DFT results

Within DFT (r2SCAN), La2Pt5Si2 [P4/mmm, No. 123] is found to have a bulk modulus of 138 GPa.

B1 beryllium monoxide was studied in PET-OMat-S (machine-learned potential), where its bulk modulus equals 211 GPa. Experimentally, BeO (P63mc) has a bulk modulus of 240 GPa.

Y3SiN [Pm-3m, No. 221] was studied in N12, where its bulk modulus equals 111 GPa.

Nb4InSnC2 [P-6m2, No. 187] was studied in DFT (r2SCAN), where its bulk modulus equals 165 GPa.

Ag4Cu3Al [I4/mmm, No. 139] (constrained to the Pt4Cu3Al lattice) was studied in DFT (r2SCAN), where its bulk modulus equals 186 GPa.

LaBi (lanthanum monobismuthide) [P4/mmm, No. 123] (constrained to the LaSb lattice) was studied in DFT (r2SCAN), where its bulk modulus equals 69 GPa. Experimentally, LaBi (rock salt (B1), Fm-3m) has a bulk modulus of 52 GPa (powder, high-pressure synchrotron XRD).

Within DFT (r2SCAN), Mg3AsCl3 [Pm] is found to have a bulk modulus of 19 GPa.

Within DFT (PBEsol), InPd6Te [P4/mmm, No. 123] is found to have a bulk modulus of 169 GPa.

CdZnSeTe [Pmm2, No. 25] was studied in DFT-LDA, where its bulk modulus equals 56 GPa.

Within DFT (PBEsol), ReCoIn [I4mm] is found to have a bulk modulus of 198 GPa.

WTeO6 [P4/mmm] was studied in PET-OMAD-S (machine-learned potential), where its bulk modulus equals 167 GPa.

HfRh4Zn2Si [P4/mmm] was studied in DFT (PBEsol), where its bulk modulus equals 219 GPa.

Within MACE-MPA-0 (machine-learned potential), SrYMg4Co2 [Amm2, No. 38] is found to have a bulk modulus of 43 GPa.

Within HISS, MgTaPd6 [P4/mmm, No. 123] is found to have a bulk modulus of 170 GPa.

NbAuGa [P63/mmc] was studied in DFT (r2SCAN), where its bulk modulus equals 172 GPa.

C26H16Se2 [P2/c, No. 13] was studied in SevenNet-0+D3(BJ) (machine-learned potential) (remark: doubtful: it relaxed to a cell whose proportions differ from the given one's by over 8%), where its bulk modulus equals 8 GPa.

HfTi5Sn4 [P4/m] was studied in PET-OMat-S (machine-learned potential), where its bulk modulus equals 103 GPa.

Within PET-MAD-S 1.6 (machine-learned potential), HfZrTiN3 [P2/m, No. 10] is found to have a bulk modulus of 224 GPa.

SrCu3Al2 [P6/mmm, No. 191] was studied in DFT (PBEsol), where its bulk modulus equals 83 GPa.

CuNb [Pm-3m, No. 221] was studied in DFT (r2SCAN), where its bulk modulus equals 180 GPa.

RbCdInCl6 [P312, No. 149] was studied in optPBE-vdW, where its bulk modulus equals 18 GPa.

Within SevenNet-l3i5 (machine-learned potential), Ni5CdP [P4/mmm] (on the lattice of Ni5InP) is found to have a bulk modulus of 166 GPa.

Mn3Fe2Pd [P3m1, No. 156] (constrained to the Mn3Fe2Ni lattice) was studied in DFT (PBEsol), where its bulk modulus equals 364 GPa.

Cu3AgO4 [Cmmm] was studied in MACE-MPA-0 (machine-learned potential), where its bulk modulus equals 120 GPa.